Calculated properties

Compound  Space group  Case  measured  Theory  Atomic volume [A^3/atom]
CuIn<sub>2</sub>  Pnma  spin-restricted  -  r²SCAN  20.1
VWN3  P63mc  -  -  r²SCAN  10.9
ClF<sub>3</sub> (chlorine trifluoride)  Pnma  -  ClF3 (P21/c): volume = 16.09 Å³/atom (diffraction)  r²SCAN  14.9
SnMoN  Pmc21  -  -  r2SCAN+rVV10  15.5
Cr<sub>5</sub>B<sub>4</sub>  Pnma  -  -  r²SCAN  8.9
Ca<sub>2</sub>TiSe<sub>4</sub>  Pbca  -  -  r²SCAN  25.6
Fe11O16  Imma  -  -  r2SCAN+U  11.0
bixbyite In2O3  Ia-3  no spin  In2O3 (Ia-3): volume = 12.94 Å³/atom (diffraction)  r²SCAN  13.1
CuRuO<sub>3</sub>  P1  -  -  r²SCAN  10.3
CuZnO<sub>2</sub>  Cmmm  -  -  r2SCAN+U  9.7
Li2IrTeSe5  Cmmm  -  -  r²SCAN  22.6
HSi<sub>2</sub>O<sub>3</sub>F<sub>3</sub>  P3  -  -  r²SCAN  11.6
Sc<sub>5</sub>AsP<sub>3</sub>  Cm  -  -  HSE06  20.6
WGaSi  Cmce  -  -  r²SCAN  16.4
Be<sub>7</sub>Ni<sub>8</sub>Cr<sub>14</sub>Sn<sub>2</sub>O<sub>40</sub>  Pm  -  -  r²SCAN  9.7
Mo<sub>3</sub>S<sub>7</sub>  Cm  -  -  r2SCAN+rVV10  19.9